Computed values

Crystal	Symmetry	measured	Theory	Remark	Volume [Å³/atom]
SrAgBi	F-43m	SrAgBi (P63/mmc): volume 29.10 Å³/atom (diffraction)	BLYP	-	33.5
ordered ZrPtS$_{3}$Te$_{0.5}$Se$_{0.5}$	Cm	-	r2SCAN+D3(BJ)	-	22.2
Tl2S2Te	Cmc21	-	DFT (r2SCAN)	-	29.5
Ga$_{2}$AlIn$_{3}$Sb$_{6}$	P31m	-	DFT-LDA	-	30.8
AlFe$_{2}$	I4/mmm	-	DFT (r2SCAN)	-	12.4
Pb3Sn3S4Se2	Cm	-	PET-OMAD-S (machine-learned potential)	-	25.5
GeScGaTe4	I-4	-	DFT (r2SCAN)	-	35.3
MnMg$_{3}$O$_{4}$	I4/mmm	-	DFT (r2SCAN)	not the ground state	9.8
ordered Zr$_{0.5}$Ti$_{0.5}$MoC$_{2}$	C2/m	-	DFT (PBEsol)	-	10.7
LiPoO$_{2}$Br	P2$_{1}$/m	-	PET-MAD-S 1.6 (machine-learned potential)	-	18.7
CdMg$_{2}$O$_{3}$	P2/m	-	SevenNet-l3i5+D3(BJ) (machine-learned potential)	-	10.8
Sr2PtAuAl12	I4/mmm	-	hybrid DFT (HSE06)	-	20.2